Computed values

Crystal  Symmetry  Case  Theory  Remark  Result  expt.
tetragonal MgSc<sub>2</sub>Ti  No. 123  -  PBEsol  -  density of states N(E) averaged over approximately E<sub>F</sub> ± 0.2 eV 1.073 states/eV per atom; average v<sub>F</sub> 1.899 10⁵ m/s; Hill-averaged shear modulus G<sub>H</sub> 34.57 GPa; VRH Young's modulus 87.23 GPa; elastic constant C<sub>11</sub> 112.7 GPa; elastic constant C<sub>12</sub> 20.15 GPa  -
monoclinic BeCu<sub>2</sub>BrCl<sub>3</sub>  No. 8  (010) biaxial strain, ε = -2.4%  r2SCAN  -  volume per atom 20.5 Å3/atom  -
rhombohedral Co<sub>3</sub>Si<sub>2</sub>  No. 166  -  r2SCAN  -  a-axis lattice constant 4.823 Å; unit cell dimension c 17.43 Å; ρ<sub>calc</sub> 6.611 g cm⁻³; average nearest-neighbor distance 2.308 Å  -
monoclinic In<sub>2</sub>Te<sub>5</sub>  No. 12  +0.75% strain applied along the [010] axis  LDA  -  volume per atom 31.7 Å3/atom  unstrained In2Te5 (C2/c): volume 35.19 Å³/atom (diffraction)
zircon-type GdAsO<sub>4</sub>  -  under +1.12% shear between [110] and [001]  r2SCAN  without LO-TO splitting  highest optical phonon frequency at Γ 877 cm⁻¹  unstrained GdAsO4 (I41/amd): highest zone-centre phonon 887 cm⁻¹ (polarised Raman)
trigonal Hf<sub>2</sub>TiS<sub>6</sub>  No. 164  (0001)-plane biaxial strain: +2%, cell clamped out of plane  TASK  -  calculated minimum vertical band gap 1.028 eV  -
hexagonal NbCoP  No. 189  -  MACE-MPA-0 (machine-learned potential)  -  elastic constant C<sub>44</sub> 136.4 GPa; Poisson's ratio (Voigt–Reuss–Hill average) 0.324; longitudinal sound velocity v<sub>l</sub> (polycrystalline) 7.454 km s⁻¹; transverse acoustic velocity v<sub>T</sub> in polycrystalline form 3.801 km s⁻¹; Debye temperature from elastic constants 542.4 K  -
monoclinic ordered Hg<sub>0.75</sub>Zn<sub>0.25</sub>S<sub>0.75</sub>Te<sub>0.25</sub>  No. 6  -  r2SCAN  -  average Hg-site bond length (4 nearest neighbors) 2.621 Å  -
trigonal Nb<sub>3</sub>VP<sub>4</sub>  No. 156  using the Hf<sub>3</sub>VP<sub>4</sub> cell parameters  HSE06  -  density of states N(E) averaged over approximately E<sub>F</sub> ± 0.2 eV 0.616 states/eV per atom  -
B19 MoPt  -  (010)-plane biaxial strain: -2.4%, cell clamped out of plane  SevenNet-l3i5 (machine-learned potential)  -  lowest zone-centre optic mode frequency (negative when imaginary) 56.56 cm⁻¹  -
rhombohedral Au<sub>2</sub>SnSb  No. 166  (11-20) biaxial strain, ε = +0.75%  r2SCAN  -  lowest zone-centre optic mode frequency (negative when imaginary) 77.29 cm⁻¹  -
monoclinic GaNbO<sub>4</sub>  No. 12  -  RPA@r2SCAN  -  enthalpy of formation -2.50 eV/atom  -
orthorhombic Sc<sub>3</sub>GaO  No. 47  -  PBEsol  -  enthalpy of formation -1.52 eV/atom  -
SnTi2S6  C2/m  -  revTPSS  doubtful: it includes the strain energy of another functional's geometry  enthalpy of formation -1.01 eV/atom  -
tetragonal TiNiIrSn  No. 119  using the TiIrRhSn cell parameters  r2SCAN  -  calculated E<sub>gap</sub> 0.00 eV  -
trigonal Al<sub>3</sub>PSb<sub>2</sub>  No. 156  P = 3 GPa  PBEsol  -  volume per atom 24.9 Å3/atom  -
tetragonal AgInSiS<sub>4</sub>  No. 82  -  PBEsol  -  volume per atom 21.8 Å3/atom  -
orthorhombic Cr<sub>3</sub>Fe<sub>3</sub>Ir<sub>2</sub>N<sub>2</sub>  No. 69  -  r2SCAN  doubtful: the run may have ended in a false, metastable or unconverged electronic or spin state  enthalpy of formation -0.09 eV/atom  -
hexagonal ZnSe  No. 186  using the ZnS cell parameters  HSE06  -  calculated minimum vertical band gap 3.164 eV  unstrained ZnSe (cubic, F-43m): band gap 2.8 eV
monoclinic LaLuY<sub>2</sub>O<sub>6</sub>  No. 6  -  r2SCAN+D3(BJ)  doubtful: it includes the strain energy of another functional's geometry  LaYO<sub>3</sub>–LuYO<sub>3</sub> mixing energy (P2/m endmembers as reference) 4.418 meV per atom  -
rhombohedral RbIrS<sub>2</sub>  No. 166  -  r2SCAN+rVV10  -  volume per atom 20.9 Å3/atom  -
cubic Ge<sub>3</sub>P<sub>4</sub>  No. 215  -  PBEsol  -  volume per atom 19.7 Å3/atom  -
CsLiTeBrCl5  P1  -  r2SCAN  -  enthalpy of formation -1.37 eV/atom  -
cubic LiCdBi  No. 216  -  PBEsol  -  bulk modulus K 37 GPa  -
monoclinic BiSbAlS<sub>4</sub>I  No. 8  -  HSE06+D3(BJ)  -  enthalpy of formation -0.78 eV/atom  -
cubic BaSrSn  No. 216  -  PET-MAD-S 1.6+D3(BJ) (machine-learned potential)  -  enthalpy of formation -0.75 eV/atom  -
orthorhombic Na<sub>2</sub>Ag<sub>2</sub>TiS<sub>4</sub>  No. 21  -  HSE06  without LO-TO splitting  highest optical phonon frequency at Γ 422 cm⁻¹  -
rhombohedral ScI<sub>3</sub>  No. 148  (0001) biaxial strain, ε = +1.5%  HSE06+D3  -  volume per atom 41.2 Å3/atom  -
orthorhombic IrAl<sub>5</sub>  No. 47  -  mBEEF  -  volume per atom 14.7 Å3/atom  -
rhombohedral BaCaBiAsO<sub>6</sub>  No. 146  -  PBEsol  -  volume per atom 13.7 Å3/atom  -
cubic Mn<sub>3</sub>Ni  No. 221  -  GAM  doubtful  lowest zone-centre optic mode frequency (negative when imaginary) 153.7 cm⁻¹  -
triclinic SiGeN<sub>2</sub>O  No. 1  -  r2SCAN  -  average distance between Si and its 4 nearest neighbours 1.710 Å  -